Crystal & Space group & System & Functional & Remark & Result & observed \\
\hline
Ge2PBr & Pmn21 & sheet, 2 layers & rev-vdW-DF2 & doubtful & CBM effective mass 0.38 m_e & - \\
Sr$_3$AsCl$_3$ & Pm-3m & - & PBEsol & - & lattice parameter along the a axis 6.016 Å & - \\
TiSi2-type TiGe$_2$ & - & (0 0 1) surface plane, 11.0 Å thick film & PBEsol & doubtful: it includes the strain energy of another functional's geometry & γ$_{surf}$ 1.79 J m-2 & - \\
Na$_2$Be$_2$O$_3$ & P2$_1$/c & (0 0 1) surface plane, 7.4 Å thick film & PBEsol & - & γ$_{surf}$ 0.84 J m-2 & - \\
Ta$_2$W$_2$GeSi$_7$ & Cm & neutral silicon vacancy (VSi) (site 4 of 7), 36-atom cell, chemical potentials of the pure elements & r2SCAN & - & E$_{form}$ 2.49 eV & - \\
ZrSiO$_4$ & Imm2 & neutral silicon vacancy (VSi), cell size N$_{atoms}$ = 36 & r²SCANh & - & calculated maximum gap around the Fermi energy 4.115 eV; calculated E$_{LUMO}$ − E$_{HOMO}$ 4.115 eV & undoped ZrSiO4 (I41/amd): band gap = 7.1 eV (estimate from synchrotron-excited luminescence spectra) \\
NbS$_2$Cl$_2$ & C2/m & neutral lithium at an interstitial site (Li$_{\mathrm{i}}$), cell size N$_{atoms}$ = 30 & HSE06 & doubtful: the step to a band edge, which was taken from another method's bands, may not hold here & calculated E$_{LUMO}$ − E$_{HOMO}$ 0.000 eV & - \\
CuPt-ordered In$_2$PAs & - & (11-20) surface plane, 6.3 Å thick film & r2SCAN & - & CBM depth below vacuum 4.45 eV & - \\